First-principles data

La2Cu2PbSn (P-6m2) by PET-OMAD-S (machine-learned potential) → lowest optical phonon at the zone centre (negative if imaginary) -69.17 cm⁻¹
orthorhombic silver gallium telluride (Amm2), constrained to the AgAlTe2 lattice by WC → density of states within about 0.4 eV of the Fermi level 0.282 states/eV per atom
orthorhombic MgZnSn2As4 (Ama2) by mBJ → theoretical band gap 0.0 eV
orthorhombic ordered InAs0.5P0.5 (Imm2) by DFT-LDA → density of states within about 0.4 eV of the Fermi level 0.471 states/eV per atom
trigonal LiYbAg2Sb2 (P-3m1), biaxial ε_∥ = -3%, (0001) plane by r2SCAN meta-GGA (remark: doubtful) → energy relative to the unstrained cell 14.90 meV/atom
trigonal dicopper tin trisulfide (P-3m1) by GGA-PBEsol → bulk modulus 96 GPa
monoclinic PtPd3P (C2/m), biaxial ε_∥ = +1%, (001) plane by PET-MAD-S 1.6 (machine-learned potential) → volume 15 Å³ per atom
tetragonal FeRhPd2 (P4/mmm), constrained to the FeRhNi2 lattice by r2SCAN meta-GGA → mean distance to the nearest neighbour 2.542 Å, mean distance from the Pd site to its 12 nearest neighbours 2.563 Å
orthorhombic niobium disilicide (Cmcm) by GGA-PBEsol → density of states within about 0.2 eV of the Fermi level 0.424 states/eV per atom, shear modulus (Hill average) 88.40 GPa, Young's modulus (Hill average) 225.4 GPa, Poisson's ratio (Hill average) 0.275, longitudinal speed of sound in a polycrystal 7.138 km/s, transverse speed of sound in a polycrystal 3.976 km/s [expt.: NbSi2 (P6222): shear modulus 153.2 GPa (single crystal, resonant ultrasound spectroscopy), Young's modulus 362.8 GPa (single crystal, resonant ultrasound spectroscopy); NbSi2 (P6422): Poisson's ratio 0.18 (single crystal, isotropic average of resonant ultrasound elastic constants)]
thiourea (CH4N2S) phase VI (Pnma), pressurized to 3 GPa by HSE06+D3 → mean electron effective mass 1.64 electron masses
monoclinic WTaSiGe3 (C2) by r2SCAN meta-GGA → formation energy 0.0 eV per atom
rhombohedral Sr2PtNiO6 (R-3) by r2SCAN meta-GGA → formation energy -1.7 eV per atom